First-principles data

- chalcopyrite CdSnAs2, +2% axial strain in the [110] direction: DFT (PBEsol) (remark: without LO-TO splitting) top zone-centre optical mode 220 cm⁻¹
- Ta4Au (I4/m), (110) in-plane biaxial strain of +2%, no out-of-plane cell relaxation: EAM (force field) (remark: doubtful: it relaxed to a cell whose proportions differ from the given one's by over 8%; without LO-TO splitting) top zone-centre optical mode 140 cm⁻¹
- Sr2SbH (P4/nmm): DFT (PBEsol) (remark: without LO-TO splitting) top zone-centre optical mode 913 cm⁻¹
- CdAlSbSe (R3m), (0001) in-plane biaxial strain of -3%, no out-of-plane cell relaxation: CAM-B3LYP (remark: without LO-TO splitting) top zone-centre optical mode 366 cm⁻¹
- ordered Mg1.5Zn0.5SiO4 (R-3m): DFT (PBEsol) (remark: without LO-TO splitting) top zone-centre optical mode 808 cm⁻¹
- Na2NiO2 (R-3m): DFT (r2SCAN) (remark: without LO-TO splitting) top zone-centre optical mode 450 cm⁻¹
- Pd2CuSn4 (R-3m), +1.8% shear deformation between [0001] and [1-100]: DFT (PBEsol) (remark: without LO-TO splitting) top zone-centre optical mode 222 cm⁻¹
- MoO2I2 (C2/c): rVV10 (remark: without LO-TO splitting) top zone-centre optical mode 767 cm⁻¹
- SrS (P63/mmc): DFT (PBEsol) (remark: without LO-TO splitting) top zone-centre optical mode 249 cm⁻¹
- ZrAgAl (P-6m2): DFT (r2SCAN) (remark: without LO-TO splitting) top zone-centre optical mode 311 cm⁻¹
- SnGe5S2Te4 (Cm), uniaxial [100] strain of +2%, laterally clamped: DFT (PBEsol) (remark: without LO-TO splitting) top zone-centre optical mode 204 cm⁻¹
- CuO (P42/mmc): hybrid DFT (HSE06) (remark: without LO-TO splitting) top zone-centre optical mode 513 cm⁻¹ [measured: CuO (monoclinic (tenorite), C2/c): highest zone-centre phonon = 625 cm⁻¹ (powder, 300 K, Raman spectroscopy)]
- ordered Cd0.4Mg0.6S0.6Se0.4 (R3m): DFT (PBEsol) (remark: without LO-TO splitting) top zone-centre optical mode 360 cm⁻¹
- Ba2PdCuAl6 (R-3m): PET-OMat-S (machine-learned potential) (remark: without LO-TO splitting) top zone-centre optical mode 423 cm⁻¹
- YTiHfIr2 (I-4m2): DFT (PBEsol) (remark: without LO-TO splitting) top zone-centre optical mode 263 cm⁻¹
- cubic perovskite BaNbO3 (Pm-3m): DFT (r2SCAN) (remark: without LO-TO splitting) top zone-centre optical mode 523 cm⁻¹
- Sn2AsTe (R-3m): DFT-LDA (remark: without LO-TO splitting) top zone-centre optical mode 140 cm⁻¹
- LiHSe (Ama2): DFT-LDA (remark: without LO-TO splitting) top zone-centre optical mode 2209 cm⁻¹
- ordered BaMg0.5Cd0.5Zn2Au2 (C2/m): DFT (r2SCAN) (remark: without LO-TO splitting) top zone-centre optical mode 219 cm⁻¹
- ZnPbP2 (I-42d), +3% biaxial strain in the (001) plane, other dimensions held: DFT (PBEsol) (remark: without LO-TO splitting) top zone-centre optical mode 302 cm⁻¹
- L21 ZrRu2Sn, (001) in-plane biaxial strain of +1%, no out-of-plane cell relaxation: hybrid DFT (HSE06) (remark: without LO-TO splitting) top zone-centre optical mode 220 cm⁻¹
- TiAu2Cu (P4/mmm): DFT (r2SCAN) (remark: without LO-TO splitting) top zone-centre optical mode 211 cm⁻¹
- HfTa2S4Se2 (P-3m1): r2SCAN+rVV10 (remark: without LO-TO splitting) top zone-centre optical mode 357 cm⁻¹
- MgNi2Al (P4/mmm), uniaxial [110] strain of +2.25%, laterally clamped: AM05 (remark: without LO-TO splitting) top zone-centre optical mode 322 cm⁻¹
- ordered Cd0.25Zn0.75S (P-4m2): DFT (PBEsol) (remark: without LO-TO splitting) top zone-centre optical mode 324 cm⁻¹
- AlSe (R-3m), on the lattice of AlTe: HSE06+D3(BJ) (remark: without LO-TO splitting) top zone-centre optical mode 440 cm⁻¹
- antiperovskite Ca3SnO (Pm-3m), +1.5% biaxial strain in the (110) plane: DFT (r2SCAN) (remark: without LO-TO splitting) top zone-centre optical mode 291 cm⁻¹
- Ti6AuPd (Pm-3): PET-OMAD-S (machine-learned potential) (remark: without LO-TO splitting) top zone-centre optical mode 286 cm⁻¹
- TlHBr (Immm): WC (remark: without LO-TO splitting) top zone-centre optical mode 4089 cm⁻¹
- ordered Sr0.5Ca0.5O (I41/amd), -1.5% axial strain in the [110] direction: DFT (r2SCAN) (remark: without LO-TO splitting) top zone-centre optical mode 357 cm⁻¹
- Au5InF8 (I-4), fixed Ag5InF8 cell: DFT (PBEsol) (remark: without LO-TO splitting) top zone-centre optical mode 493 cm⁻¹
- 2H-Ge, +2% axial strain in the [1-100] direction: DFT-LDA (remark: without LO-TO splitting) top zone-centre optical mode 291 cm⁻¹ [measured: unstrained Ge (4-layer polytype, P63/mmc): highest zone-centre phonon = 299 cm⁻¹ (powder, Raman)]